Q: What does HSE06+D3 give for C6H2F4O2 (P21/c) (at p = 1 GPa)?
A: The lattice parameter along the a axis is 6.476 Å, the b-axis lattice constant is 4.601 Å, the lattice constant c is 9.973 Å, the volumetric mass density is 2.149 g/cc, the average nearest-neighbor distance is 1.240 Å and the shortest H–neighbor distance in the first coordination shell is 0.986 Å.

Q: What does r2SCAN+D3(BJ) give for hafnium triselenide (P21/m) (-1% biaxial strain parallel to (001))?
A: The lattice parameter along the a axis is 5.338 Å, the b-axis lattice constant is 3.679 Å, the lattice constant c is 9.483 Å, the volumetric mass density is 7.473 g/cc, the average nearest-neighbor distance is 2.526 Å and the shortest Hf–neighbor distance in the first coordination shell is 2.697 Å.
Experimentally, HfSe3 (P21/m) has a = 5.379 Å (295 K, powder X-ray diffraction, on the paper's own axes).

Task: estimate the r2SCAN result for BaCu4P2 (R-3m) (-2% biaxial strain parallel to (0001)).
Answer: lattice parameter along the a axis 3.982 Å, lattice constant c 24.77 Å, volumetric mass density 6.641 g/cc, average nearest-neighbor distance 2.462 Å, shortest P–neighbor distance in the first coordination shell 2.314 Å and maximum first-shell bond length around phosphorus 2.631 Å

Q: What does PBEsol give for RhCo3 (P-6m2) (+1% [0001] uniaxial strain)?
A: The lattice parameter along the a axis is 2.548 Å, the lattice constant c is 8.153 Å, the volumetric mass density is 10.14 g/cc, the average nearest-neighbor distance is 2.469 Å, the shortest Rh–neighbor distance in the first coordination shell is 2.548 Å and the maximum first-shell bond length around rhodium is 2.585 Å.